| Compound | Symmetry | System | observed | Functional | Calculated energy band gap [eV] |
|---|---|---|---|---|---|
| B2 FeSi | - | under biaxial strain of +2% in the (110) plane | unstrained FeSi (B20 cubic chiral, P213): band gap 0.06 eV (single crystal, electrical resistivity) | HSE06 hybrid DFT | 0.00 |
| tetragonal TaCaO3 | #127 | - | - | HSE06 hybrid DFT | 0.00 |
| monoclinic Cd2SSe | #8 | - | - | DFT (PBEsol) | 0.75 |
| orthorhombic AlGaB2Sb4 | #25 | - | - | PBE0+SOC | 0.99 |
| rhombohedral Zr2MgC | #166 | - | - | DFT (PBEsol) | 0.00 |
| tetragonal MnScAsO | #129 | - | - | HISS | 0.00 |
| TiSi2-type TiGe2 | - | (001)-plane biaxial strain: +1%, cell clamped out of plane | unstrained TiGe2 (Fddd): band gap 0 eV (metallic, no gap) | HSE06 hybrid DFT | 0.00 |
| tetragonal MgCaSe2 | #123 | (100)-plane biaxial strain: -1.5%, cell clamped out of plane | - | r2SCAN meta-GGA | 1.92 |